Simulation summary

## FrVTe₂ (C2/c, No. 15)
r2SCAN+D3(BJ)-ATM results
magnetization M: 0.5 μ_B/atom

## ScHfCoCu (F-43m)
r2SCAN results
magnetization M: 0.1 μ_B/atom

## KSmPdO₃(1 0 0) slab (C2/m, No. 12), film thickness 6.3 Å
PBEsol results
magnetization M: 0.8 μ_B/atom

## FeCu8 (I4/mmm)
HSE12 results
remark: not the ground state
magnetization M: 0.4 μ_B/atom

## Hf₅Fe₄Al(1 0 1) slab (P4/mmm, No. 123), film thickness 12.2 Å
PBEsol results
magnetization M: 0.2 μ_B/atom

## LaFeSi₂(1 0 0) slab (Cmcm, No. 63), film thickness 8.2 Å
BEEF-vdW results
magnetization M: 0.5 μ_B/atom

## CoNi₅ (P2/m, No. 10)
SOGGA results
magnetization M: 0.8 μ_B/atom

## BaIrSbO₆(112̄0) slab (P312, No. 149), film thickness 8.0 Å
HISS results
magnetization M: 0.1 μ_B/atom

## Co3PtPd2 (C2/m)
HSE06 results
magnetization M: 1.2 μ_B/atom

## Co2NiCu (I-4m2)
OFR2 results
magnetization M: 1.0 μ_B/atom

## NpI₃ (P6₃/m, No. 176)
PBEsol results
remark: not the ground state
magnetization M: 1.0 μ_B/atom

## MnFe₂Ni₃(0 1 0) slab (Amm2, No. 38), film thickness 5.2 Å
HISS results
magnetization M: 2.2 μ_B/atom

## Cs₄RhO₄(1 0 0) slab (I4/m, No. 87), film thickness 4.3 Å
HSE06 results
remark: not the ground state
magnetization M: 0.3 μ_B/atom

## NbVFe₂(1 1 0) slab (P4/mmm, No. 123), film thickness 7.9 Å
LDA results
remark: doubtful
magnetization M: 0.2 μ_B/atom

## Pd₂Ni(1 0 0) slab (I4/mmm, No. 139), film thickness 6.8 Å
HSEsol results
magnetization M: 0.6 μ_B/atom

## RhPd3 (I4/mmm), (100) surface, 5.8 Å film
HSE12s results
magnetization M: 0.7 μ_B/atom

## 3C-BaRuO₃
r2SCAN results
magnetization M: 0.5 μ_B/atom
experiment: saturation moment per atom = 0.16 μB (3C cubic perovskite)

## ScIn2CrO6 (R3)
B3PW91 results
magnetization M: 0.3 μ_B/atom

## ScCo₂(101̄0) slab (P6₃/mmc, No. 194), film thickness 12.4 Å
HSE06 results
magnetization M: 0.9 μ_B/atom

## MoCoGa(1 0 0) slab (I4mm, No. 107), film thickness 11.0 Å
r2SCAN+rVV10 results
magnetization M: 0.4 μ_B/atom

## HfMnO4 (P2/c), (010) surface, 5.1 Å film
HSE06 results
remark: not the ground state
magnetization M: 0.5 μ_B/atom

## Co₃Si(1 0 0) slab (I4/mmm, No. 139), film thickness 3.5 Å
BLYP results
magnetization M: 1.0 μ_B/atom

## Ti₃Co₂Cu (P3̄m1, No. 164)
r2SCAN results
magnetization M: 0.1 μ_B/atom

## CaMnOS (Cmc2₁, No. 36)
HSE06 results
remark: not the ground state
magnetization M: 1.2 μ_B/atom

## Sn₂NiF₆(101̄0) slab (P3̄, No. 147), film thickness 15.2 Å
HSE03 results
magnetization M: 0.2 μ_B/atom

## UMn₄P₂(0 0 1) slab (P4₂/mnm, No. 136), film thickness 7.1 Å
PBEsol results
magnetization M: 0.7 μ_B/atom

## Co₃Ni₈(1 0 0) slab (C2/m, No. 12), film thickness 3.8 Å
HSE06 results
magnetization M: 1.2 μ_B/atom

## FeCo₄Pd₂Pt₃ (Pmm2, No. 25)
PBEsol results
magnetization M: 1.2 μ_B/atom

## PuOF (P4/nmm, No. 129)
HSE06 results
magnetization M: 1.7 μ_B/atom